DFT results

| Formula | Space group | Method | Remark | Volume per atom [Å³/atom] | experiment |
|---|---|---|---|---|---|
| SrCu2Sb2 | P4/nmm | r²SCAN | - | 22.4 | - |
| marcasite chromium diantimonide | - | GGA-PBEsol | - | 21.4 | volume = 22.59 Å³/atom (diffraction) |
| dimanganese antimonide (Mn₂Sb) | P4/nmm | PET-OMat-S (machine-learned potential) | not the ground state | 16.8 | volume = 18.17 Å³/atom (diffraction) |
| zinc oxide (ZnO) | F4̄3m | r²SCAN | - | 11.9 | ZnO (P63mc): volume = 11.80 Å³/atom (diffraction) |
| SnSiO4 | Pmn21 | PBEsol+D3(BJ) | - | 10.0 | - |
| GaBAl₂N₄ | Pm | PET-OMat-S (machine-learned potential) | - | 9.7 | - |
| CsYCdN₂ | P4̄m2 | MACE-MPA-0 (machine-learned potential) | - | 25.4 | - |
| Zn2Sn2AsP3 | C2 | MACE-MPA-0+D3(BJ) (machine-learned potential) | - | 23.2 | - |
| Ir₂Pd₃ | Immm | GGA-PBEsol | - | 14.3 | - |
| Cd₃In | R3̄m | GGA-PBEsol | doubtful: it relaxed to a cell whose proportions differ from the given one's by over 8% | 22.0 | - |
| Bi2SbAsSe3Te3 | Pm | PET-OMat-S+D3(BJ) (machine-learned potential) | - | 28.9 | - |
| MgZn₄SSe₄ | R3m | GGA-PBE | - | 23.4 | - |
| hcp nickel | P6₃/mmc | LDA | - | 10.1 | Ni (Fm-3m): volume = 10.94 Å³/atom (diffraction) |
| Cd₄S₃Se | P3m1 | Stillinger-Weber (force field) | - | 25.5 | - |
| LiAlO2 | P41212 | GGA-PBE | - | 10.7 | volume = 10.43 Å³/atom (345 K, diffraction) |
| Rb₄PdPtC₄ | C2/m | PET-MAD-S 1.6+D3(BJ) (machine-learned potential) | - | 25.4 | - |
| Sc6B2TlSn | Fm-3m | r²SCAN | - | 20.3 | - |
| antifluorite rubidium sulfide | Fm3̄m | optB88-vdW | - | 38.8 | volume = 37.31 Å³/atom (diffraction) |
| alpha-tin selenide | - | rev-vdW-DF2 | - | 27.2 | SnSe (Fm-3m): volume = 27.27 Å³/atom (diffraction) |
| MgZnO₂ | Cmmm | rigid-ion Morse (force field) | - | 12.4 | - |
| L10 AgAu | P4/mmm | PET-OMat-S (machine-learned potential) | - | 17.8 | - |
| Ni₄InSb | P6̄m2 | PET-OMat-S (machine-learned potential) | - | 14.0 | - |
| Ru₄Co₃ | R3̄m | GGA-PBEsol | - | 12.1 | - |
| GeSiO₄ | Pmn2₁ | SevenNet-l3i5 (machine-learned potential) | - | 8.8 | - |